DFT results

Within HSE06@PBE, ordered Mo0.75W0.25S1.25Se0.75 in P3m1 (biaxially strained by +1.6% in the (0001) plane) is found to have a calculated E_gap of 1.02 eV.

Rh3 Si2 in P-3m1 (biaxially strained by -1.5% in the (10-10) plane) was studied in MACE-MPA-0 (machine-learned potential), where its volume per atom equals 13.9 Å³/atom.

GaAl3N4 in P-43m was studied in DFT (PBE) (remark: doubtful), where its hole effective mass (harmonic mean over directions) equals 0.620 m_0.

2H-AlN was studied in DFT (LDA) (remark: without LO-TO splitting), where its ω_max(Γ) equals 731 cm^-1. As measured, AlN (F-43m) has a highest zone-centre phonon of 646 cm⁻¹ (film, infrared spectroscopic ellipsometry).